{"formula": "ZrPd2O6", "sg": "P-31m", "case": "+1% uniaxial strain along [1-100], other dimensions held", "xc": "PBEsol", "remark": "doubtful", "low-frequency dielectric constant": 24.0}
{"formula": "hexagonal CdTe", "xc": "r2SCAN", "remark": "doubtful", "low-frequency dielectric constant": 10.4, "experiment": "CdTe (F-43m): static permittivity 10.39 (microwave measurement at 15.95 GHz)"}